CaTiO3 (R-3) / HSE06 / calculated minimum direct energy gap 5.47 eV / volumetric mass density 3.74 g/cc / signed distance to the hull of all other phases (positive above) 34 meV/atom; vs measured: CaTiO3 (orthorhombic perovskite, Pnma): smallest direct gap 3.5 eV (Gamma-Gamma, approximate); CaTiO3 (orthorhombic phase II, Pnma): density 4.1 g/cm³ (298 K)
SrAgO2 (C2/m) / HSE06 / calculated minimum direct energy gap 2.01 eV / calculated band gap including spin-orbit coupling 1.90 eV / volumetric mass density 6.10 g/cc / signed distance to the hull of all other phases (positive above) 23 meV/atom
Ba2BiScO6 (Fm-3m) / r2SCANh / calculated minimum direct energy gap 3.43 eV / volumetric mass density 7.11 g/cc / signed distance to the hull of all other phases (positive above) -103 meV/atom
CeTh3O8 (R-3m) / HSE06 / calculated minimum direct energy gap 3.65 eV / calculated band gap including spin-orbit coupling 3.44 eV
L-Mg2NF / HSE06 / calculated minimum direct energy gap 3.67 eV
Ca3SbBO3 (P63/mmc) / HSE06 / calculated minimum direct energy gap 3.23 eV / calculated band gap including spin-orbit coupling 2.72 eV
BiScS3 (R3c) / HSE06 / calculated minimum direct energy gap 2.45 eV
Sr2GdCu2NbO8 (I4/mcm) / r2SCAN+U / calculated minimum direct energy gap 1.71 eV / calculated band gap including spin-orbit coupling 1.31 eV
WSeS (Pnma) / HSE06 / calculated minimum direct energy gap 1.92 eV; vs measured: WSeS (alloy, P63/mmc): optical gap 1.77 eV (1 layer, micro-photoluminescence peak)
ilmenite CdTiO3 / HSE06 / calculated minimum direct energy gap 4.76 eV / calculated band gap including spin-orbit coupling 4.66 eV; vs measured: CdTiO3 (R-3): band gap 3.98 eV (film, 125.07 nm, UV-Vis transmission), band gap 4.03 eV (film, 174.85 nm, UV-Vis transmission)
Ag2TeSe2 (Cmc21) / HSE06 / calculated minimum direct energy gap 0.46 eV
Ba2Ag2Se3 (C2/m) / HSE06 / calculated minimum direct energy gap 2.05 eV
Na3Sr2TaO6 (C2/m) / PBE0 / calculated minimum direct energy gap 5.99 eV / volumetric mass density 5.03 g/cc / signed distance to the hull of all other phases (positive above) 14 meV/atom
zinc blende GaN (F-43m) / HSE06 / calculated minimum direct energy gap 3.00 eV / volumetric mass density 6.11 g/cc / signed distance to the hull of all other phases (positive above) 10 meV/atom; vs measured: band gap 3.3 eV (cubic), density 6.095 g/cm³ (zincblende)
GeAs2 (Pbam) / HSE06 / calculated minimum direct energy gap 1.36 eV; vs measured: band gap 1.06 eV (orthorhombic GeAs2 type)
HgIn2O4 (Fd-3m) / HSE06 / calculated minimum direct energy gap 1.68 eV
GeSb4Se4 (P-3m1) / HSE06 / calculated minimum direct energy gap 0.42 eV / volumetric mass density 5.46 g/cc / signed distance to the hull of all other phases (positive above) 57 meV/atom
ScF3 (Pm-3m) / HSE06 / calculated minimum direct energy gap 9.32 eV
Ag2CdGeSe4 (I-4) / HSE06 / calculated minimum direct energy gap 1.13 eV
ZnAl2GeN4 (Pmn21) / r2SCANh / calculated minimum direct energy gap 4.37 eV / calculated band gap including spin-orbit coupling 4.37 eV / volumetric mass density 4.77 g/cc / signed distance to the hull of all other phases (positive above) -2 meV/atom
ScAlO3 (P63cm) / r2SCANh / calculated minimum direct energy gap 6.26 eV / volumetric mass density 3.92 g/cc / signed distance to the hull of all other phases (positive above) 13 meV/atom; vs measured: ScAlO3 (perovskite, Pnma): density 4.28 g/cm³
Sr2Ge (Fm-3m) / HSE06 / calculated minimum direct energy gap 0.77 eV / volumetric mass density 3.66 g/cc / signed distance to the hull of all other phases (positive above) 10 meV/atom
K4ThO4 (C2/m) / HSE06 / calculated minimum direct energy gap 2.74 eV / calculated band gap including spin-orbit coupling 2.47 eV
CsYO2 (P63/mmc) / r2SCANh / calculated minimum direct energy gap 4.37 eV / calculated band gap including spin-orbit coupling 4.11 eV / volumetric mass density 5.74 g/cc / signed distance to the hull of all other phases (positive above) -43 meV/atom
PbCl2-type BaBrCl (Pnma) / r2SCAN+rVV10 / calculated minimum direct energy gap 5.27 eV
Ga4Sb2O9 (Pbam) / HSE06 / calculated minimum direct energy gap 4.12 eV / calculated band gap including spin-orbit coupling 4.04 eV
CaIn2P2 (P63/mmc) / HSE06 / calculated minimum direct energy gap 1.34 eV
Na3SbS3 (P213) / HSE06 / calculated minimum direct energy gap 3.30 eV / calculated band gap including spin-orbit coupling 3.15 eV
CoP2O7 (P21/c) / r2SCAN+U / calculated minimum direct energy gap 1.26 eV
LaYO3 (P3m1) / HSE06 / calculated minimum direct energy gap 5.98 eV / calculated band gap including spin-orbit coupling 5.51 eV
Ag2ZnIn2S5 (C2221) / HSE06 / calculated minimum direct energy gap 1.73 eV
RbSm2CuSe4 (Cmcm) / HSE06 (remark: 4f levels left out) / calculated minimum direct energy gap 1.86 eV